Simulation summary

[PBE] nickel diarsenide (NiAs₂) in C2/c, no. 15 (remark: without LO-TO splitting): maximum zone-center phonon frequency (no LO-TO splitting) = 308 cm⁻¹
[PBEsol] InGa₂P₃ in P3m1, no. 156, uniaxially strained by -3% along [0001]: unit-cell edge length a = 3.976 Å, c lattice constant = 9.424 Å, crystal density = 4.469 g cm⁻³, average distance from each atom to its closest neighbor = 2.358 Å, shortest In–neighbor distance in the first coordination shell = 2.469 Å, first-shell In bond distance (max.) = 2.502 Å
[r2SCAN] B₂NP in R3m, no. 160, +2% equibiaxial strain in (0001): V/N = 9 Å³ per atom
[PBE+D3(BJ)] Mo3ReS6Se2 in P-6m2, +1.5% uniaxial strain along [1-100]: unit-cell edge length a = 3.225 Å, c lattice constant = 24.25 Å, crystal density = 6.328 g cm⁻³, average distance from each atom to its closest neighbor = 2.419 Å, shortest Re–neighbor distance in the first coordination shell = 2.386 Å, first-shell Re bond distance (max.) = 2.391 Å
[PBEsol] Pb₆S₅Se in C2/m, no. 12, +3% equibiaxial strain in (100) (remark: doubtful: the gap is so narrow that the bands may be crossed or inverted): calculated electronic band gap = 0.1 eV
[PBE] Ga₂AlSb₃ in Imm2, no. 44, under 1.5 GPa: V/N = 29 Å³ per atom
[PBEsol] MnFeNi₂ in Imm2, no. 44, +1.5% equibiaxial strain in (001): unit-cell edge length a = 3.539 Å, lattice parameter b = 3.539 Å, c lattice constant = 6.882 Å, crystal density = 8.792 g cm⁻³, average distance from each atom to its closest neighbor = 2.448 Å, shortest Mn–neighbor distance in the first coordination shell = 2.442 Å
[MACE-MPA-0 (machine-learned potential)] K₂NbBiO₆ in Fm3̄m, no. 225: Hill shear modulus = 84.77 GPa, aggregate Young's modulus Y (VRH) = 206.5 GPa
[PBE+D3] Al₃InP₄ in P4̄3m, no. 215, +1% equibiaxial strain in (001): lowest ω_opt(Γ) (< 0 if imaginary) = 97.58 cm⁻¹
[SCAN] zinc metasilicate (ZnSiO₃) in R3m, no. 160 (remark: doubtful: it includes the strain energy of another functional's geometry): formation energy from the elements = -1.9 eV atom⁻¹; vs expt.: ZnSiO3 (orthorhombic, Pbca): formation enthalpy -1232 kJ/mol
[PBEsol] Mn₂Fe₂Co₁₀NiPd in I4/mmm, no. 139, +1% equibiaxial strain in (001): calculated electronic band gap = 0.0 eV
[PBE] Ba₂ZrTiO₆ in P4/mmm, no. 123: effective mass of electrons = 0.63 m_e
[PBEsol] zinc-blende ZnS: V/N = 19 Å³ per atom; vs expt.: volume 19.78 Å³/atom (diffraction)
[EAM (force field)] PtAg₂Au₃ in P4mm, no. 99: V/N = 17 Å³ per atom
[PBE] AuCuSn₈ in C222, no. 21, uniaxially strained by -0.5% along [010] (remark: doubtful: the k-mesh, or the interpolation on it, may be too coarse): unit-cell edge length a = 6.666 Å, c lattice constant = 6.541 Å, crystal density = 7.904 g cm⁻³, average distance from each atom to its closest neighbor = 2.821 Å, shortest Sn–neighbor distance in the first coordination shell = 2.802 Å, first-shell Sn bond distance (max.) = 3.121 Å
[rev-vdW-DF2] ZnGeO₂ in Cmc2₁, no. 36: hole effective mass (harmonic mean over directions) = 0.724 m_e
[PBEsol] LaCu₂ in P6/mmm, no. 191, -1.5% equibiaxial strain in (112̄0): V/N = 19 Å³ per atom; vs expt.: unstrained LaCu2 (P6/mmm): volume 20.76 Å³/atom (diffraction)
[SevenNet-0 (machine-learned potential)] hexagonal titanium diboride, -3% equibiaxial strain in (112̄0): lowest ω_opt(Γ) (< 0 if imaginary) = 371.2 cm⁻¹
[LDA] BaSrZr₂O₆ in P4/mmm, no. 123 (remark: doubtful: it includes the strain energy of another functional's geometry): energy per atom referenced to the Amm2 structure = 0.12 meV per atom
[PBE] hexagonal barium titanate: hole effective mass (harmonic mean over directions) = 2.602 m_e
[WC] iron distannide (FeSn₂) in Fmmm, no. 69: magnetic moment = 0.0 μB per atom
[PBEsol] TiMo4 in R-3m, at 4 GPa: unit-cell edge length a = 2.952 Å, c lattice constant = 30.76 Å, crystal density = 9.262 g cm⁻³, average distance from each atom to its closest neighbor = 2.643 Å, shortest Mo–neighbor distance in the first coordination shell = 2.630 Å, first-shell Mo bond distance (max.) = 2.952 Å
[PBEsol] Fe₅Pt₂ in C2/m, no. 12: crystal density = 12.55 g cm⁻³, average distance from each atom to its closest neighbor = 2.529 Å, unit-cell edge length a = 8.698 Å, lattice parameter b = 2.638 Å, c lattice constant = 7.774 Å, angle between the a and c axes of the conventional cell = 96.84 °
[PBEsol] Mg3Cd4SeTe6 in Cm, -2% biaxial strain in the (001) plane: unit-cell edge length a = 14.69 Å, lattice parameter b = 4.439 Å, c lattice constant = 13.88 Å, crystal density = 5.050 g cm⁻³, average distance from each atom to its closest neighbor = 2.721 Å, shortest Cd–neighbor distance in the first coordination shell = 2.629 Å